We ran rVV10 on HfWSe4 (space group P2/m) (+0.75% biaxial strain in the (001) plane) and found that its volume per atom is 23.4 Å³/atom.
We ran HSE on Al5Pt2Ti (space group P2/m) and found that its computed bandgap is 0.00 eV.
When B4GaP4Sb (space group Imm2) is calculated with MACE-MPA-0 (machine-learned potential), the lowest Γ-point phonon frequency excluding acoustic modes (imaginary reported as negative) is 82.37 cm^-1.
We ran GGA-PBEsol on Gd3SnC (space group Pm-3m) and found that its ΔE_f is -0.67 eV/atom.
When AgAl2S4 (space group P-42m) is calculated with DFT-LDA, the ΔE_f is -0.86 eV/atom.
When Ge4NiPtRu2 (space group Pm) is calculated with r²SCAN, the mean distance d_avg of the 10 nearest atoms from the Ru site is 2.694 Å.
When CoHf4Ru3 (space group Pmmm) is calculated with PET-OMat-S (machine-learned potential), the lowest Γ-point phonon frequency excluding acoustic modes (imaginary reported as negative) is 73.59 cm^-1.
We ran HSE on MgO3V (space group Cmcm) (+2.4% biaxial strain parallel to (100), zero out-of-plane strain) and found that its computed bandgap is 3.98 eV.
When CH3N3O2Se (space group P-1) (at p = 2 GPa) is calculated with rVV10, the computed minimum direct band gap is 3.016 eV.
We ran HSE06+BSE on B3N2P (space group Fmm2) and found that its median photon energy hν for optical transitions is 4.762 eV.
When ordered PbHf0.5Zr0.5F6 (space group C222) is calculated with GGA-PBEsol, the volume per atom is 13.9 Å³/atom.
When Y2AsPO6 (space group R3m) is calculated with MACE-MPA-0+D3(BJ) (machine-learned potential) (remark: without LO-TO splitting), the highest phonon wavenumber at q = 0 (without LO–TO splitting) is 786 cm^-1.
When Pt5NiZn4 (space group P4/mmm) is calculated with DFT-LDA, the electronic DOS in a window of about ±0.2 eV centered on the Fermi energy is 0.600 states/eV per atom, the spin polarization around the Fermi energy is -33.88 % and the largest on-site spin moment is 0.550 μB.
When Ti4W5 (space group P-3m1) (under biaxial strain of +1% in the (10-10) plane) is calculated with EAM (force field), the strain-induced change in total energy is 3.979 meV atom⁻¹ and the average of the two in-plane principal stresses (tension taken as positive) is 3.796 GPa.
When La4AuAg2In (space group R-3m) is calculated with optB88-vdW, the computed bandgap is 0.00 eV.
When Hf7Rh6 (space group R-3m) (at the lattice parameters of Ta7Rh6) is calculated with r²SCAN, the mean NN distance is 2.663 Å and the average distance from the Hf site to the atoms in its nearest-neighbour shell is 2.956 Å.
Experimentally, CuLa3Se7Sn (P63) has a = 10.721, c = 6.277 Å (hexagonal) and a density of 6.1208 g/cm³ (hexagonal, calculated from X-ray cell). When CuLa3Se7Sn (space group P6_3) is calculated with r²SCAN, the lattice constant a is 10.77 Å, the unit cell dimension c is 6.363 Å, the crystal density is 5.982 g/cc, the mean NN distance is 2.585 Å, the smallest first-neighbour distance of copper is 2.374 Å and the largest Cu–ligand distance in the first coordination shell is 2.374 Å.
When CNTaZr (space group R-3m) (at the lattice parameters of TaNbCN) is calculated with r²SCAN, the electronic DOS in a window of about ±0.2 eV centered on the Fermi energy is 0.257 states/eV per atom.
Experiment gives C6H4ClNO2 (P1) a = 3.678, b = 6.937, c = 7.037 Å (single crystal, 90 K, single-crystal X-ray diffraction, on the paper's own axes). When C6H4ClNO2 (space group P1) (at p = 4 GPa) is calculated with r2SCAN+D3(BJ), the lattice constant a is 3.365 Å, the b is 6.523 Å, the unit cell dimension c is 6.669 Å, the crystal density is 2.037 g/cc, the mean NN distance is 1.206 Å and the smallest first-neighbour distance of hydrogen is 1.077 Å.
We ran GGA-PBEsol on AlFe3Ge2 (space group P6/mmm) (remark: doubtful) and found that its spin-orbit-induced magnetic anisotropy energy (positive for an easy axis) is 0.083 meV atom⁻¹.
We ran r²SCAN on Au3In6Pd (space group P3m1) and found that its ΔE_f is -0.34 eV/atom.
When anti-ThCr2Si2-type BiGd2O2 (under biaxial strain of +2% in the (001) plane) is calculated with r²SCAN, the electronic DOS in a window of about ±0.2 eV centered on the Fermi energy is 0.133 states/eV per atom, the spin polarization around the Fermi energy is -2.94 %, the largest on-site spin moment is 6.920 μB, the strain-induced change in total energy is 8.970 meV atom⁻¹ and the average of the two in-plane principal stresses (tension taken as positive) is 3.332 GPa.
When Mg4O7Zn3 (space group R-3m) (at p = 8 GPa) is calculated with r²SCAN, the computed minimum direct band gap is 3.354 eV.
When C12H12F12 (space group P-1) is calculated with DFT-LDA (remark: doubtful: it includes the strain energy of another functional's geometry), the ΔE_f is -0.93 eV/atom.